Simulation summary

Calculations on MnRh₅In₄ [P4/mmm] with r²SCAN yield a lattice constant a of 3.179 Å, a lattice constant c of 15.81 Å, a density of 10.69 g/cm³, a mean distance to the nearest neighbour of 2.734 Å and a shortest distance between two atoms of 2.692 Å. With r²SCAN, we obtain for La₈PtAs₃Te₄ [R-3m] a lattice constant a of 8.895 Å and a lattice constant c of 22.31 Å. With r²SCAN, we obtain for a rhodium dopant on a platinum site (site 3 of 3) in a sheet of Pt₂S₃Se (1 in every 12 substituted) a lattice constant a of 3.568 Å, a lattice constant b of 12.40 Å, a height between the outermost atoms of 2.865 Å, a mean distance from the doped site to its 6 nearest neighbours of 2.419 Å and a change in area per atom of -0.154 %. Calculations on ZrHf4Co [P4/mmm] with GGA-PBEsol yield a lattice constant a of 3.139 Å, a lattice constant c of 11.82 Å, a density of 12.32 g/cm³, a mean distance to the nearest neighbour of 2.892 Å and a mean distance from Hf to its 12 nearest neighbours of 3.042 Å. With r²SCAN, we obtain for a lutetium dopant on an yttrium site in perovskite LaYO₃ (1 in every 8 substituted) a lattice constant a of 6.080 Å, a lattice constant b of 8.508 Å, a lattice constant c of 5.876 Å, a mean distance from the doped site to its 6 nearest neighbours of 2.228 Å and a change in volume per atom of -0.515 %. Calculations on an aluminum dopant on a titanium site in TiS₂ [I4₁/amd] (1 in every 8 substituted) with r²SCAN yield a lattice constant a of 6.927 Å, a lattice constant c of 9.825 Å, a mean distance from the doped site to its 6 nearest neighbours of 2.419 Å and a change in volume per atom of -0.147 %. Calculations on Zn substituting for Co (site 1 of 2) in Sc5Co4Ni [P4/mmm] (1 in 16) with r²SCAN yield a lattice constant a of 3.162 Å, a lattice constant c of 15.73 Å, a mean distance from the doped site to its 8 nearest neighbours of 2.810 Å and a change in volume per atom of 1.556 %. Calculations on IrSb₂ [P2₁/c] with r²SCAN yield a lattice constant a of 6.647 Å, a lattice constant b of 6.593 Å, a lattice constant c of 6.747 Å, a density of 10.78 g/cm³, a mean distance to the nearest neighbour of 2.637 Å and a β of the conventional cell of 114.8 °. Measurements on IrSb2 (P21/c) find a = 6.6, b = 6.5, c = 6.7 Å (on the paper's own axes) and a density of 10.98 g/cm³ (300 K). Calculations on As substituting for S in Cu2GeS2Te [Imm2] (1 in 10) with r²SCAN yield a lattice constant a of 3.928 Å, a lattice constant b of 11.53 Å, a lattice constant c of 5.570 Å, a mean distance from the doped site to its 4 nearest neighbours of 2.359 Å and a change in volume per atom of 0.789 %. With r²SCAN, we obtain for a lithium dopant on a cadmium site in NaTlCdTe₂ [C2/m] (1 in every 6 substituted) a lattice constant a of 18.16 Å, a lattice constant b of 4.786 Å, a lattice constant c of 8.880 Å, a mean distance from the doped site to its 4 nearest neighbours of 2.888 Å and a change in volume per atom of -1.313 %. With r²SCAN, we obtain for Y₂Pd₃RhGe₄ [C222] a lattice constant a of 5.781 Å, a lattice constant b of 5.782 Å and a lattice constant c of 10.78 Å. With GGA-PBEsol, we obtain for La₈PdSn₂ [C2/m] a lattice constant a of 19.23 Å, a lattice constant b of 5.404 Å, a lattice constant c of 6.868 Å, a density of 7.240 g/cm³, a mean distance to the nearest neighbour of 3.105 Å and a β of the conventional cell of 110.7 °. Calculations on CoPt₉Cu₂ [P4/mmm] with r²SCAN yield a lattice constant a of 3.866 Å and a lattice constant c of 11.60 Å. With r²SCAN, we obtain for a copper dopant on a palladium site (site 4 of 7) in Pt₅Pd₇ [Cm] (1 in every 21 substituted) a lattice constant a of 11.72 Å, a lattice constant b of 3.922 Å, a lattice constant c of 8.731 Å, a mean distance from the doped site to its 12 nearest neighbours of 2.732 Å and a change in volume per atom of -0.516 %. With HSE06, we obtain for a sulfur dopant on an oxygen site (5-fold site) in Fr₂TlTaO₄ [Imm2] (25% S-doped) a lattice constant a of 7.233 Å, a lattice constant c of 7.775 Å, a mean distance from the doped site to its nearest neighbour of 2.368 Å and a change in volume per atom of 23.20 %. With r²SCAN, we obtain for Cd₃STe₂ [P3m1] a lattice constant a of 4.476 Å and a lattice constant c of 10.99 Å. Calculations on Fe₃PtNi₄ [I4/mmm] with r²SCAN yield a lattice constant a of 5.115 Å and a lattice constant c of 7.203 Å. With GGA-PBEsol, we obtain for a lead dopant on a copper site in CuCrO₂ [Cmcm] (1 in every 8 substituted) a lattice constant a of 2.944 Å, a lattice constant b of 4.891 Å, a lattice constant c of 11.87 Å, a mean distance from the doped site to its 2 nearest neighbours of 2.235 Å and a change in volume per atom of 2.079 %. With r²SCAN, we obtain for PtGeTe [P2₁3] a lattice constant a of 6.296 Å, a density of 10.52 g/cm³, a mean distance to the nearest neighbour of 2.580 Å and a shortest distance between two atoms of 2.538 Å. Calculations on Co7Ni2 [P-31m] with r²SCAN yield a lattice constant a of 4.276 Å, a lattice constant c of 6.067 Å, a density of 9.160 g/cm³, a mean distance to the nearest neighbour of 2.462 Å and a shortest distance between two atoms of 2.459 Å. With r²SCAN, we obtain for Nb substituting for Ga in wurtzite GaP [P63mc] (1 in 18) a lattice constant a of 3.856 Å, a lattice constant c of 6.354 Å, a mean distance from the doped site to its 4 nearest neighbours of 2.448 Å and a change in volume per atom of 1.140 %. Calculations on Al₅As₂Sb₃ [R3m] with HSE06 yield a lattice constant a of 4.227 Å, a lattice constant c of 51.80 Å, a density of 4.041 g/cm³, a mean distance to the nearest neighbour of 2.553 Å and a shortest distance between two atoms of 2.467 Å. With r²SCAN, we obtain for YScPt₂ [Fm-3m] a lattice constant a of 6.779 Å, a density of 11.17 g/cm³, a mean distance to the nearest neighbour of 2.936 Å and a shortest distance between two atoms of 2.936 Å. Calculations on Mo₄Se₅Te₃ [Pm] with r2SCAN+rVV10 yield a lattice constant a of 5.857 Å, a lattice constant b of 3.391 Å and a lattice constant c of 13.65 Å.